| Formula | Symmetry | System | Theory | Remark | Result | experimental value |
|---|---|---|---|---|---|---|
| SrCoSi6 | #123 | - | PET-OMat-S (machine-learned potential) | - | elastic tensor component C44 52.55 GPa; Poisson's ratio from the Hill-averaged bulk and shear moduli 0.301; longitudinal sound speed in the polycrystalline material 6.059 km s⁻¹; polycrystalline transverse sound velocity 3.234 km s⁻¹; ΘD (elastic) 421.0 K | - |
| IrPtNi2Si2 | #99 | - | HSE06 | - | calculated bandgap 0.00 eV | - |
| Al4NP3 | #38 | - | r²SCAN0 | - | calculated bandgap 1.40 eV | - |
| VCo3Al2 | #123 | - | TASK | - | near-Fermi-level density of states (DOS, window half-width ≈ 0.2 eV) 0.540 states/eV per atom; spin polarisation in the vicinity of the Fermi level 81.22 %; max. atomic spin moment ms 1.050 μ_B | - |
| CuSn2GaO4 | #12 | +2% uniaxial strain along [001] | r²SCAN | without LO-TO splitting | ω_max(Γ) 648 cm^-1 | - |
| GeO2 (germanium dioxide) | #122 | - | GGA-PBEsol | - | average electronic part of the relative permittivity 2.821; directionally averaged long-wavelength refractive index 1.680; birefringence n∥ − n⊥ relative to the optic axis 0.014 | GeO2 (P42/mnm): electronic permittivity = 4.1 (in the basal plane); GeO2 (hexagonal, P3121): size of the birefringence = 0.04; GeO2 (quartz, P3121): refractive index = 1.735 |
| CaNiAlSi2 | #119 | on the lattice of CaPdAlSi2 | HSE06 | - | near-Fermi-level density of states (DOS, window half-width ≈ 0.2 eV) 0.201 states/eV per atom | - |
| Ba4SnSiS8 | #6 | - | r²SCAN+SOC | doubtful | directionally averaged hole effective mass (harmonic mean) 0.640 m_0 | - |
| Ca2LaNbO6 | C2/m | - | r²SCAN+D3(BJ)-ATM | - | calculated direct band gap 3.712 eV | - |
| Li2CuAs | #194 | - | vdW-DF3-opt1 | - | V/N 14.6 Å3/atom | - |
| FeCo4Mn | #191 | +2.4% uniaxial strain along [0001], other dimensions held | PBEsol+SOC | doubtful | net magnetization 0.67 μB/atom | - |
| Y6Zn3AlGa2 | #71 | - | SG4 | - | ΔHf -0.49 eV/atom | - |
| BeCdSe2 | Pmc21 | - | LDA | - | average electron effective mass 0.14 m_0 | - |
| BaRh3Sn2 | P6/mmm | - | WC | doubtful: the k-mesh, or the interpolation on it, may be too coarse | near-Fermi-level density of states (DOS, window half-width ≈ 0.2 eV) 0.332 states/eV per atom | - |
| CrIr2 | Fmmm | - | r²SCAN | - | ρ 18.16 g/cc; average nearest-neighbor distance 2.581 angstrom; a-axis lattice constant 3.789 angstrom; unit cell dimension b 3.791 angstrom; c 11.11 angstrom; mean bond length between the Ir site and its 12 nearest neighbours 2.685 angstrom | - |
| RuSi (ruthenium monosilicide) | #12 | - | r²SCAN | - | V/N 14.6 Å3/atom | - |
| Cu3CdZn2O6 | P3m1 | - | r²SCAN | - | V/N 12.2 Å3/atom | - |
| Mn2FeGa | F-43m | - | RPA@PBEsol | doubtful: it includes the strain energy of another functional's geometry | ΔHf -0.14 eV/atom | - |
| Ca2RhPdZn | Cm | - | AM05 | - | near-Fermi-level density of states (DOS, window half-width ≈ 0.4 eV) 0.403 states/eV per atom | - |
| Al2In2N2PAs | #25 | - | GGA-PBEsol | - | V/N 17.6 Å3/atom | - |
| GeSe (germanium selenide) | #63 | on the lattice of GeTe | mBEEF | - | near-Fermi-level density of states (DOS, window half-width ≈ 0.2 eV) 0.062 states/eV per atom | - |
| Rb2SnMg2Te4 | C2/m | - | GGA-PBEsol | - | directionally averaged hole effective mass (harmonic mean) 0.641 m_0; Hill-averaged shear modulus GH 11.84 GPa; Young's modulus E in the Hill approximation 29.83 GPa; Poisson's ratio from the Hill-averaged bulk and shear moduli 0.260; longitudinal sound speed in the polycrystalline material 2.860 km s⁻¹ | - |
| TiTaC2 | P4mm | - | r²SCAN | - | phonon resistivity ρph perpendicular to c at T = 300 K 18.87 μΩ-cm; e-ph resistivity at 300 K (I ∥ c) 17.26 μΩ-cm; electron-phonon coupling constant λ 0.561; electronic mean free path at T = 300 K 5.691 nm | - |
| CsRb2AsF6 | #146 | - | HSE06+BSE | - | Eb^exc of the direct-exciton ground state 1.866 eV; energy of the lowest optically active exciton 4.337 eV; refractive index at 589 nm including excitonic effects 1.638 | - |
| Zr2HgN | #63 | on the lattice of Zr2ZnN | PET-OMat-S (machine-learned potential) | - | lowest q = 0 optical phonon frequency ν_opt (minus sign if imaginary) 29.53 cm^-1 | - |
| LaIrRh | #74 | - | r²SCAN+rVV10 | - | V/N 18.6 Å3/atom | - |
| Ta2CdC | #194 | - | r²SCAN | - | ΔHf -0.41 eV/atom | - |
| CrP (chromium phosphide) | #109 | - | GGA-PBEsol | without LO-TO splitting | ω_max(Γ) 450 cm^-1 | - |
| CoPt8 | I4/mmm | -0.75% biaxial strain in the (001) plane | HSE06 | - | calculated bandgap 0.00 eV | - |
| BaLiIn3 | I-4m2 | on the lattice of BaZnIn3 | HSE06 | without LO-TO splitting | ω_max(Γ) 294 cm^-1 | - |
| YScAu2Ge2 | #156 | -0.8% biaxial strain in the (0001) plane | PET-OMat-S (machine-learned potential) | - | lowest q = 0 optical phonon frequency ν_opt (minus sign if imaginary) 64.78 cm^-1 | - |
| Fe7Ga | #139 | +3% biaxial strain in the (110) plane | GGA-PBEsol | - | net magnetization 1.98 μB/atom | - |